When SrMoO₃ (space group No. 74) (-1.6% biaxial strain in the (001) plane) is calculated with PET-OMAD-S (machine-learned potential), the volume is 12 Å³/atom. When Mg₃BN₃ (space group No. 194) is calculated with HSE06, the volume is 12 Å³/atom. As measured, it has a volume of 12.46 Å³/atom (diffraction). We ran r2SCAN on AgYIn2I6 (space group R3) and found that its volume is 42 Å³/atom. When NpAs₂ (space group No. 129) is calculated with r2SCAN, the volume is 22 Å³/atom. In experiments on it, the volume is 20.95 Å³/atom (diffraction). When Pb₄Fe₃O₈F (space group No. 123) (at 3 GPa) is calculated with SevenNet-0 (machine-learned potential), the volume is 14 Å³/atom. We ran r2SCAN+D3(BJ) on C₁₆H₂₄Cl₂N₂O₄ (space group No. 2) (+1% biaxial strain in the (001) plane) and found that its volume is 9 Å³/atom. In experiments on unstrained C16H24Cl2N2O4 (P-1), the volume is 8.71 Å³/atom (100 K, diffraction). When Pt₁₀CoNi (space group No. 10) is calculated with PET-OMat-S (machine-learned potential) (remark: not the ground state), the volume is 15 Å³/atom. When TaMoAsP (space group No. 44) (-0.75% uniaxial strain along [100]) is calculated with PET-OMat-S (machine-learned potential), the volume is 16 Å³/atom. We ran HSE06 on Au (space group Fm-3m) and found that its volume is 18 Å³/atom. Experiment gives it a volume of 16.88 Å³/atom (293 K, diffraction). When ordered Ga₀.₄Al₀.₆N (space group No. 139) is calculated with SevenNet-0 (machine-learned potential), the volume is 9 Å³/atom. When Hf₄NiSb (space group No. 124) is calculated with HSE06, the volume is 20 Å³/atom. When ordered MgIn₀.₇₅Ga₀.₂₅ (space group No. 123) is calculated with r2SCAN, the volume is 22 Å³/atom. We ran MEAM (force field) on C₄Si (space group No. 160) (-1.2% uniaxial strain along [0001]) and found that its volume is 7 Å³/atom. When InAl₂N₂Sb (space group No. 156) is calculated with LDA, the volume is 17 Å³/atom. We ran WC on Li₂MoF₆ (space group No. 149) and found that its volume is 11 Å³/atom. Experiment gives Li2MoF6 (P42/mnm) a volume of 11.21 Å³/atom (diffraction). We ran PBEsol on In₂GaAlSb₄ (space group No. 160) and found that its volume is 32 Å³/atom. We ran PBEsol on Mn₄Pd₃Ni (space group No. 139) and found that its volume is 14 Å³/atom. When Ba₄Co₂AuZn (space group No. 187) is calculated with r2SCAN+rVV10, the volume is 36 Å³/atom. We ran PBEsol on Sc₅C₃N (space group No. 186) and found that its volume is 15 Å³/atom. When MgTe (space group No. 216) (+1% biaxial strain in the (110) plane) is calculated with PET-MAD-S 1.6 (machine-learned potential), the volume is 34 Å³/atom. In the lab, unstrained MgTe (P63mc) shows a volume of 33.00 Å³/atom (diffraction). We ran r2SCAN on Cd2Cu4S5Se (space group P3m1) and found that its volume is 20 Å³/atom. When CaRhCoP₂ (space group No. 119) (+0.75% biaxial strain in the (100) plane) is calculated with PBEsol, the volume is 15 Å³/atom. When Nb₂Cu (space group No. 140) is calculated with PBEsol, the volume is 16 Å³/atom. We ran PBEsol on Si₅C (space group No. 10) (-2.25% biaxial strain in the (001) plane) and found that its volume is 16 Å³/atom.